When MnRhZrO5 (#9) is calculated with r²SCAN+U, the net magnetization is 0.50 μB per atom. When Zr3O (P6322) is calculated with r2SCAN meta-GGA, the crystallographic density D_x is 6.70 g/cm^3, the E_compound − E_competing phases is 7 meV per atom, the E_coh is 6.49 eV atom⁻¹ and the DOS(E_F) is 0.69 per eV per atom. When NiAgZnBi2 (#160) is calculated with r²SCAN+rVV10, the crystallographic density D_x is 10.12 g/cm^3, the E_compound − E_competing phases is 175 meV per atom, the E_coh is 2.90 eV atom⁻¹ and the DOS(E_F) is 0.47 per eV per atom. We ran r²SCAN+rVV10 on RhVS4 (#10) (remark: the magnetic order is undecided) and found that its net magnetization is 0.18 μB per atom. We ran DFT (PBEsol) on TiCo6Ga (#225) and found that its formation energy is -0.14 eV atom⁻¹. We ran r²SCAN+rVV10 on the Ru2OBr2Cl4(40-1) surface (#8) and found that its surface energy per unit area is 0.16 J m⁻². When AlVO3 (#161) is calculated with r²SCAN+U, the calculated minimum direct band gap is 1.42 eV. When Rh2SbTe6 (P-3m1) is calculated with r²SCAN+rVV10, the formation energy is -0.29 eV atom⁻¹. We ran r²SCANh on Li2VF6 (#136) and found that its energy gap at the r²SCANh level is 2.42 eV and its r²SCANh direct–fundamental gap difference is 0.03 eV. We ran diffusion Monte Carlo on cohesion (with LDA's fixed nodes) on CaBe5P4 (#14) and found that its atomisation energy per atom calculated with diffusion QMC is 3.73 eV atom⁻¹. When Zn2BeWN4 (#82) is calculated with r2SCAN meta-GGA, the formation energy is -0.59 eV atom⁻¹. When CaCuF4 (#140) (double counting: following, bands: r2scan, kelvin: 600) is calculated with r²SCAN+DMFT at 600 K, paramagnetic, the largest screened local moment along one axis from paramagnetic DMFT is 0.94 μB and the max. local √⟨m_z²⟩ (DMFT) is 0.98 μB. We ran HSE06 hybrid DFT on LiSrLa5Mo2Tc3O18 (#1) and found that its cell volume per atom is 12.6 Å³ per atom. When the (100) surface of V6InSn (Pm-3) is calculated with DFT (PBEsol), the surface energy per unit area is 2.08 J m⁻². When Sr3RhO5 (#54) is calculated with r2SCAN meta-GGA, the cell volume per atom is 14.6 Å³ per atom. When thorium nitride iodide (ThNI) (#129) is calculated with vdW-DF-cx, the net magnetization is 0.00 μB per atom. We ran HSE06 hybrid DFT on Rb2NiCr2Te4 (Fmmm) and found that its average altermagnetic splitting ⟨ΔE⟩ from HSE06 is 0.165 eV. When the K2Ba3Ta2Re2O13(010) surface (#63) is calculated with r2SCAN meta-GGA, the surface energy per unit area is 0.45 J m⁻². When PdIn2SiSe6 (#144) is calculated with r2SCAN meta-GGA, the crystallographic density D_x is 5.08 g/cm^3, the E_compound − E_competing phases is 48 meV per atom and the E_coh is 3.41 eV atom⁻¹. We ran r2SCAN meta-GGA on ScGa5As (#63) and found that its net magnetization is 0.00 μB per atom. When SrHfSnS5 (#11) is calculated with r2SCAN meta-GGA, the formation energy is -1.45 eV atom⁻¹. We ran r²SCAN+U on PtCrO2 (#166) and found that its cell volume per atom is 11.2 Å³ per atom. We ran r2SCAN meta-GGA on Zr2TiO6 (#2) and found that its cell volume per atom is 13.3 Å³ per atom. We ran r²SCAN+U on CaCu2O3 (C2/c) and found that its maximum local magnetic moment is 0.62 μB, its saturation magnetization is 0.00 T and its energy of the lowest non-ferromagnetic order relative to the ferromagnetic state is -45.4 meV per magnetic atom. Experiment gives CaCu2O3 (orthorhombic pseudo-ladder, Pmmn) an ordered moment of 0.2 μB (single crystal, for Cu, neutron diffraction). When Mg2V3O8 (#186) is calculated with r²SCAN+U, the spin-spiral stabilization energy relative to the most stable collinear configuration is 0.0 meV per magnetic atom, the angular deviation δθ from collinearity for the nearest twisted spin pair in the magnetic spiral is 0.00 ° and the spin-spiral rotation angle per unit length is 0 ° per nm. When manganese mononitride (MnN) (#216) is calculated with r2SCAN meta-GGA, the crystallographic density D_x is 5.22 g/cm^3, the E_compound − E_competing phases is 149 meV per atom, the E_coh is 4.45 eV atom⁻¹ and the DOS(E_F) is 0.69 per eV per atom. We ran r2SCAN meta-GGA on KLiO2 (Cmme) and found that its formation energy is -1.34 eV atom⁻¹. We ran r2SCAN meta-GGA on Fe3CoB3 (Pnma) and found that its crystallographic density D_x is 7.29 g/cm^3, its E_compound − E_competing phases is 31 meV per atom, its E_coh is 5.56 eV atom⁻¹ and its DOS(E_F) is 0.52 per eV per atom. When AgHg2InTe4 (I-42m) is calculated with r²SCAN+rVV10, the cell volume per atom is 34.1 Å³ per atom. When BaGeO2 (#166) is calculated with r2SCAN meta-GGA, the net magnetization is 0.00 μB per atom. When RuTaO5 (#2) is calculated with r²SCAN+rVV10, the maximum local magnetic moment is 1.07 μB and the saturation magnetization is 0.00 T. We ran r2SCAN meta-GGA on Er8Lu4C9 (#122) (non-spin-polarized) and found that its formation energy is -0.49 eV atom⁻¹.